Calculated properties

According to PBEsol, Cu2InO4Sc [No. 12] ((100) in-plane biaxial strain of +3.6%) has a cell length a of 11.34 Å, a unit-cell edge length b of 3.374 Å, a lattice parameter c of 5.874 Å, a density ρ of 5.265 g cm⁻³, a mean distance to the closest neighbouring atom of 1.905 Å and a minimum first-shell distance around O of 1.811 Å. At the SevenNet-0 (machine-learned potential) level, PtS [No. 131] (remark: without LO-TO splitting) shows a highest-frequency Γ mode without LO–TO splitting of 389 cm-1. According to PBE, InPS3 [No. 71] (remark: doubtful) has a cell volume per atom of 26.2 Å³ per atom. At the LDA level, TaSi2C3 [P3m1] (remark: doubtful: it includes the strain energy of another functional's geometry) shows an E_f of -0.01 eV/atom. According to SevenNet-0 (machine-learned potential), AuO2 [No. 136] (remark: doubtful: it includes the strain energy of another functional's geometry) has an E_f of 0.09 eV/atom. According to PBEsol, CdCsF2I [No. 47] ((001) in-plane biaxial strain of -0.5%) has a conduction-band effective mass of 0.35 mₑ. At the SevenNet-l3i5 (machine-learned potential) level, GeO8SiSn2 [No. 35] shows a cell volume per atom of 10.6 Å³ per atom. At the MACE-MPA-0 (machine-learned potential) level, BaHf2S6Sr [No. 187] shows a cell volume per atom of 25.6 Å³ per atom. At the PBE level, AsGa3N2 [No. 119] ((100) in-plane biaxial strain of -3%) shows a lattice parameter c of 14.31 Å, a density ρ of 5.935 g cm⁻³, a mean distance to the closest neighbouring atom of 2.061 Å, a minimum first-shell distance around Ga of 1.979 Å, a longest Ga–X distance (X = first-shell neighbor) of 2.046 Å and a strain perpendicular to the (100) plane of 2.291 %. At the revPBE+D3 level, ordered AlP0.8Sb0.2 [No. 82] shows a cell volume per atom of 22.1 Å³ per atom. At the PBEsol level, AgAlTe2 [No. 6] (+3% [100] uniaxial strain, lateral dimensions fixed) shows an energy relative to the unstrained structure of 4.701 meV per atom and a σ (uniaxial, tension positive) of 1.734 GPa. According to PBE, O6PbSrTi2 [No. 123] ((001) in-plane biaxial strain of -1%) has a cell volume per atom of 12.2 Å³ per atom. According to SCAN, ordered Ga0.5Al0.5P [No. 216] (remark: doubtful: it includes the strain energy of another functional's geometry) has a ΔE vs. R3m order of 0.022 meV per atom. According to r²SCAN, MoN3W2 [No. 44] has a longest W–X distance (X = first-shell neighbor) of 2.222 Å. At the PET-OMat-S (machine-learned potential) level, grattarolaite (Fe3O7P) ((0001) in-plane biaxial strain of -1.5%) (remark: not the ground state; without LO-TO splitting) shows a highest-frequency Γ mode without LO–TO splitting of 1035 cm-1. According to GW (G0W0@PBE), BaO6SrTi2 [No. 123] has a calculated energy band gap of 3.10 eV. In experiments on BaO6SrTi2 (alloy, Pm-3m), the band gap is 3.46 eV (film, optical absorption edge). According to PBEsol, GaAlN2 [P4/mmm] (-0.8% biaxial strain in the (001) plane) has a cell volume per atom of 8.8 Å³ per atom. At the PBEsol level, TiCo6Al6 [P6/mmm] shows a density ρ of 5.758 g cm⁻³, a mean distance to the closest neighbouring atom of 2.443 Å, a cell length a of 4.857 Å, a lattice parameter c of 7.952 Å and an average distance from the Al site to the atoms in its nearest-neighbour shell of 2.483 Å. According to MACE-MPA-0 (machine-learned potential), Al2NbO8Ta [No. 12] (remark: without LO-TO splitting) has a highest-frequency Γ mode without LO–TO splitting of 791 cm-1. At the PET-OMAD-S (machine-learned potential) level, Lu2S4Zn [No. 227] shows a polycrystalline longitudinal sound velocity of 4.273 km/s, a polycrystalline transverse sound velocity of 2.071 km/s and a Debye temperature from elastic constants of 248.2 K. At the PBE level, BrHgPSr [No. 25] ([001] axis strained uniaxially by -2%) shows a cell volume per atom of 31.4 Å³ per atom. At the PET-MAD-S 1.6+D3(BJ) (machine-learned potential) level, SnGeSSe3 [P3m1] (+1% uniaxial strain along [1-100]) shows a cell volume per atom of 23.8 Å³ per atom. At the PBEsol level, diamond-cubic Ge [Fd-3m] shows a cell volume per atom of 23.4 Å³ per atom. Experimentally, it has a volume of 22.63 Å³/atom (298 K, diffraction). According to LDA, GaIn2P3 [No. 119] (constrained to the In2GaAs3 lattice) has a K0 of 44 GPa.